At the r²SCAN level, Ir3Pt (space group R-3m) shows an elastic constant (C11) of 617 GPa, an elastic constant (C12) of 232 GPa, an elastic constant (C13) of 204 GPa, an elastic constant (C33) of 607 GPa, an elastic constant (C44) of 153 GPa and an elastic constant (C14) of 28.5 GPa.
At the r2SCAN+rVV10 level, Cs₂Sc₂UTe₆ (space group C2/m, no. 12) shows a mean electron mass of 7.00 electron masses.
According to r²SCAN, Hf4FeCo (space group I422) has an elastic constant (C11) of 178 GPa, an elastic constant (C12) of 141 GPa, an elastic constant (C13) of 74.8 GPa, an elastic constant (C33) of 224 GPa, an elastic constant (C44) of 36.1 GPa and an elastic constant (C66) of 52.8 GPa.
According to r2SCAN+rVV10, La4PTe2Se (space group P2/m) has a plasma frequency of 2.87 eV, a rms Fermi velocity of 4.73 ×10⁵ m/s, a resistivity times mean free path of 29.8 ×10⁻¹⁶ Ω m², a lowest plasma frequency of 2.33 eV, a highest plasma frequency of 3.21 eV and a resistivity times mean free path along best axis of 24.2 ×10⁻¹⁶ Ω m².
According to r²SCAN, V13Al3 (space group Amm2) has a mean Bader basin volume (V) of 13.8 Å³ and a mean Bader basin volume (Al) of 15.1 Å³.
According to r²SCAN, monoclinic intermetallic WRuPt$_{4}$ (space group No. 12) has a site moments (Ru) of 0.61 μB.
At the r2SCAN+rVV10 level, monoclinic potassium lead protactinium sulfide K$_{3}$Pb$_{2}$PaS$_{6}$ (space group No. 12) shows an electrons per atom (filled shells, Pa 5f) of 1.6, a band centre from the valence band top (filled shells, Pa 5f) of -1.19 eV, an electrons per atom (filled shells, S 3p) of 4.7 and a band centre from the valence band top (filled shells, S 3p) of -1.73 eV.
According to HSE06, Os3Al2Si3 (space group P-1) has a calculated least direct gap of 1.13 eV, a calculated band gap with spin-orbit coupling of 1.10 eV and a calculated least direct gap with spin-orbit coupling of 1.10 eV.
According to r²SCAN, tetragonal cadmium beryllium sulfide CdBeS$_{2}$ (space group No. 115) has a hole mass (in the ab plane) of 0.76 m_e and a hole mass (along c) of 0.86 m_e.
At the r²SCAN level, tetragonal intermetallic TiCuSn$_{4}$ (space group No. 124) shows an electrons per atom (filled shells, Ti 3d) of 3.0, a band centre from the Fermi level (filled shells, Ti 3d) of -1.49 eV, an electrons per atom (filled shells, Cu 3d) of 9.7, a band centre from the Fermi level (filled shells, Cu 3d) of -3.50 eV, an electrons per atom (filled shells, Sn 5s) of 1.6 and a band centre from the Fermi level (filled shells, Sn 5s) of -6.99 eV.
According to r2SCAN+rVV10, trigonal RbTbGeBr$_{6}$ (space group No. 149) has an electron density of states mass of 2.0 m_e, an effective density of conduction states at 300 K of 7.3e+19 per cm³, a distance to the next conduction band of 0.29 eV, a hole mass of 7.6 m_e, a hole density of states mass of 7.7 m_e and an effective density of valence states at 300 K of 5.4e+20 per cm³.
At the r²SCAN level, monoclinic calcium zirconium oxide Ca$_{2}$Zr$_{3}$O$_{8}$ (space group No. 12) shows a shear modulus of 51.9 GPa, a Young's modulus of 136 GPa, a Poisson ratio of 0.31, a density of 4.30 g/cm³, a hydrostatic bulk modulus of 118 GPa and a universal anisotropy index of 0.90.
According to r2SCAN+rVV10, C24H32I6N4Pb (space group P-1) has an electrons per atom (filled shells, Pb 6p) of 1.6, a band centre from the valence band top (filled shells, Pb 6p) of -3.18 eV, an electrons per atom (filled shells, C 2p) of 2.8, a band centre from the valence band top (filled shells, C 2p) of -5.56 eV, an electrons per atom (filled shells, I 5p) of 5.6 and a band centre from the valence band top (filled shells, I 5p) of -1.25 eV.
Experiment gives RbH2PO3 (P21/c) a volume of 14.09 Å³/atom (150 K, diffraction). According to r²SCAN, monoclinic RbH$_{2}$PO$_{3}$ (space group No. 14) has a volume of 14 Å³ per atom.
According to r2SCAN+rVV10, orthorhombic barium zinc zirconium telluride Ba$_{2}$ZnZrTe$_{5}$ (space group No. 36) has a mean Bader basin volume (Ba) of 28.0 Å³, a mean Bader basin volume (Zn) of 16.9 Å³, a mean Bader basin volume (Zr) of 15.7 Å³ and a mean Bader basin volume (Te) of 43.2 Å³.
At the r²SCAN level, Th3B2C3 (space group P2/m) shows an interband ε2 (0.5 eV) of 36, an interband ε2 (0.75 eV) of 24, an interband ε2 (1 eV) of 19, an interband ε2 (1.25 eV) of 14, an interband ε2 (1.5 eV) of 12 and an interband ε2 (2 eV) of 12.